DFT results

We ran DFT-PBEsol on Ba2LaTaO6 (0 1 0) [No. 12] (6.0-Å-thick slab) and found that its electron affinity χ is 2.26 eV. When Cu substituting for Mg (site 1 of 4) in Mg4GeSiO8 [Ima2] (1 in 8) is calculated with DFT-PBE, the ΔE_sub is 5.03 eV. We ran revPBE+D3 on GeSi2N4 (0 1 0) [No. 11] (4.4-Å-thick slab) and found that its computed min. direct gap is 0.733 eV. When copper incorporated on the gallium sublattice (CuGa) in Li3Ga2 [No. 166] (1 out of 14) is calculated with DFT-PBEsol, the ΔE_sub is 0.54 eV. We ran PET-OMAD-S (machine-learned potential) on Cs2SnI6 [Fm-3m] and found that its K0 is 11 GPa. When BaCoO2 [No. 152] is calculated with DFT-r2SCAN, the total magnetic moment per atom is 0.75 Bohr magnetons per atom. We ran DFT-PBEsol on ZrRuP (0 1 0) [No. 62] (5.8-Å-thick slab) and found that its nearest-neighbor distance averaged over all atoms is 2.450 Å, its slab thickness between the outermost nuclei is 3.910 Å and its minimum interatomic distance is 2.252 Å. We ran DFT-PBEsol on Hf2GeSiO8 [No. 82] and found that its volume per atom is 10.0 Å³ per atom. When NbWCN (11-20) [No. 156] (5.8-Å-thick slab) is calculated with r²SCAN+SOC (remark: doubtful: it includes the strain energy of another functional's geometry), the surface formation energy is 3.42 J m-2. We ran rev-vdW-DF2 on a (010) film of TaNb3Ru4 (about 12 Å thick (on the ordered crystal's own axes), with Ti for the outermost Nb) and found that its work function is 3.88 eV. When the (110) surface of zinc-blende GaP [F-43m] (9.6 Å film) is calculated with DFT-PBE (remark: doubtful: it includes the strain energy of another functional's geometry), the surface formation energy is 0.75 J m-2. As measured, it has a surface energy of 1.9 J/m² (zinc-blende, (110) face). When Sn3Si [P3m1] is calculated with DFT-PBEsol, the lattice parameter a is 4.402 Å, the unit cell dimension c is 7.293 Å, the mass per unit volume is 5.214 g/cm³, the nearest-neighbor distance averaged over all atoms is 2.657 Å and the minimum pair distance r_min (H atoms omitted) is 2.603 Å. We ran DFT-PBEsol on gold incorporated on the palladium sublattice (AuPd) in MgCu2-type BaPd2 (1 out of 16) (remark: doubtful) and found that its density of states N(E) averaged over approximately EF ± 0.4 eV is 0.335 states/eV per atom. We ran DFT-r2SCAN on Nb5CN4 (1 1 0) [No. 87] (14.8-Å-thick slab) and found that its density of states N(E) averaged over approximately EF ± 0.2 eV is 0.375 states/eV per atom. We ran WC on iron incorporated on the molybdenum sublattice (FeMo) in TaMoTe4 [No. 187] (1 out of 4) and found that its spin polarization near the Fermi level is 10.94 %, its net spin magnetic moment per cell is 1.415 μB and its largest atomic spin magnetic moment is 1.681 μB. When Sc2ZnSnO6 [No. 146] is calculated with SevenNet-0 (machine-learned potential), the E_form is -2.54 eV per atom. When the (100) surface of Sr2HfTiO6 [I4/m] (11.2 Å film) is calculated with PBE+U (remark: doubtful: it includes the strain energy of another functional's geometry), the surface formation energy is 1.17 J m-2. We ran MACE-MPA-0 (machine-learned potential) on MgZnO2 [No. 123] and found that its formation energy referenced to the Fm-3m phases of MgO and ZnO is -9.111 meV atom⁻¹. We ran DFT-HSE06 on a nanosheet of WMoSSe3 [No. 8] (2L) (remark: doubtful) and found that its ionisation energy is 5.70 eV. When In4GaAs4Sb (11-20) [No. 160] (4.3-Å-thick slab) is calculated with DFT-PBE, the computed min. direct gap is 1.657 eV. We ran DFT-PBEsol on a neutral C vacancy (next to 4 W) in WSiC2 [P3m1] (32-atom cell) and found that its density of states N(E) averaged over approximately EF ± 0.4 eV is 0.299 states/eV per atom. We ran PET-OMAD-S (machine-learned potential) on Sc3In2N5 (1 0 0) [No. 12] (4.7-Å-thick slab) and found that its surface formation energy is 2.91 J m-2. When chlorine incorporated on the carbon sublattice (Cl_C) (next to 3 Nb and 3 V) in Nb3VC2N2 [No. 156] (Cl doping level: 12.5%) is calculated with DFT-PBEsol, the lattice parameter a is 2.948 Å, the unit cell dimension c is 11.32 Å, the avg. dopant–NN distance (6 neighbors) is 2.321 Å and the relative change in volume per atom is 2.199 %. We ran DFT-PBE on HfTaMoNb2C5 [No. 44] and found that its E_form is -0.57 eV per atom. When B1 ZnO (1 1 0) (10.7-Å-thick slab) is calculated with DFT-HSE06, the computed Eg is 1.34 eV. Measurements on bulk ZnO (P63mc) find a band gap of 3.37 eV (powder, 10 K, photoluminescence). We ran DFT-r2SCAN on Tl [No. 194] and found that its density of states N(E) averaged over approximately EF ± 0.2 eV is 0.374 states/eV per atom and its avg. Fermi velocity vF is 12.86 10⁵ m/s. We ran PBE+D3(BJ) on InGaSe2 [No. 156] and found that its E_form is -0.49 eV per atom. We ran HSE06+D3(BJ) on As substituting for S (site 2 of 4) in InGa3S4 [P3m1] (1 in 16) (remark: doubtful) and found that its net spin magnetic moment per cell is 0.000 μB and its largest atomic spin magnetic moment is 0.000 μB. When a neutral Cd vacancy (site 1 of 3) in Cd3Zn2S3Se2 [Cm] (30-atom cell) is calculated with r²SCAN+D3(BJ) (remark: doubtful: the moment doesn't fit the electron count, so bands are partly filled on this k-mesh), the net spin magnetic moment per cell is 0.844 μB and the largest atomic spin magnetic moment is 0.121 μB. We ran DFT-PBE on niobium incorporated on the tin sublattice (NbSn) in cubic perovskite BaSnO3 (1 out of 7) (remark: doubtful: it includes the strain energy of another functional's geometry) and found that its ΔE_sub is -4.94 eV. We ran DFT-PBE on a nanosheet of HfNbSe4 [No. 10] (3L) and found that its work function is 5.04 eV. When SnZn3Hf4O12 [No. 204] is calculated with HSE06@PBE, the computed Eg is 4.83 eV.